Simulation summary

Compound, Space group, Case, Theory, Remark, Volume [Å³/atom], experimental value
Rb2WBr2I4, I4/mmm, -, PBEsol, -, 35.9, -
cubic NbRh4Al, F-43m, -, PET-OMat-S (machine-learned potential), -, 15.5, -
CoPt4, R-3m, spins parallel, SOGGA, -, 14.1, -
tetragonal PbNbNO2, P4/mmm, under 6 GPa, MACE-MPA-0 (machine-learned potential), -, 13.5, -
orthorhombic RhCoPtAl, Pmmm, FM configuration, PBEsol, -, 12.9, -
tetragonal Nb4W, I4/m, -, r2SCAN, -, 17.5, -
FeNi8Cu2, C2/m, -, EAM (force field), -, 11.1, -
cubic TiTe2, Pa-3, -, LDA, doubtful, 24.8, TiTe2 (P-3m1): volume 26.76 Å³/atom (diffraction)
monoclinic ZrSeS4, P2/m, -, r2SCAN+D3(BJ), -, 22.1, -
rhombohedral CuAsSeTe, R-3m, -, rev-vdW-DF2, -, 23.1, -
InPbSb, P63mc, -1.5% biaxial strain in the (0001) plane, r2SCAN, -, 31.3, -
O, Cmcm, started as Cmcm, HSE06+D3(BJ), doubtful: it relaxed to a cell whose proportions differ from the given one's by over 8%, 12.8, -
orthorhombic ordered AlP0.5As0.5, Pmn21, -2.4% strain applied along the [010] axis, MACE-MPA-0 (machine-learned potential), -, 21.9, -
rhombohedral ordered Hg0.4Cd0.6Te, R3m, "(11-20) biaxial strain, ε = +2%", PET-OMAD-S (machine-learned potential), -, 35.1, -
rhombohedral BaTiH4, R-3m, -, r2SCAN, -, 11.8, -
tetragonal CuAl2PSe2, I-4m2, -, r2SCAN, -, 21.2, -
cubic CaTiIrAl, F-43m, -, PET-OMat-S (machine-learned potential), -, 17.0, -
Na3CrH6, C2/m, -1% biaxial strain in the (001) plane, r2SCAN, -, 11.0, -
rhombohedral WO3, R-3c, -, r2SCAN, -, 13.1, WO3 (P21/c): volume 13.22 Å³/atom (diffraction)
trigonal Zn7HgSe7Te, P3m1, -, PBEsol, -, 23.9, -
tetragonal K3Na2AuO2Te, P-4m2, -, r2SCAN+D3(BJ)-ATM, -, 26.3, -
orthorhombic Ca2YPt2PdGa3, Amm2, under 3 GPa, r2SCAN+SOC, -, 19.1, -
IrPb, P63/mmc, -, r2SCAN+rVV10, -, 20.9, volume 19.21 Å³/atom (diffraction)
hexagonal LaAu, P63/mmc, -, MACE-MPA-0 (machine-learned potential), -, 30.7, -
orthorhombic Ga6AlPSb6, Imm2, "(001) biaxial strain, ε = -2%", r2SCAN, -, 26.9, -
magnetite (Fe3O4), Fd-3m, -, SevenNet-0 (machine-learned potential), -, 11.2, "volume 10.51 Å³/atom (14 K, diffraction)"
orthorhombic Cu2GeSe2Te, Imm2, -, PET-OMat-S (machine-learned potential), -, 23.9, -
monoclinic C8H18N2Te4, C2/m, -, r2SCAN+D3(BJ)-ATM, -, 14.3, -
orthorhombic NbTa5Mo6, Immm, -, PET-MAD-S 1.6 (machine-learned potential), -, 16.8, -
orthorhombic FePd3Ag, Cmcm, -, PET-OMat-S (machine-learned potential), -, 15.2, -
trigonal Sc2GeTe, P-3m1, -, MACE-MPA-0 (machine-learned potential), -, 23.6, -
monoclinic Ga3Al5PAs7, Pm, -0.8% strain applied along the [001] axis, r2SCAN, -, 22.4, -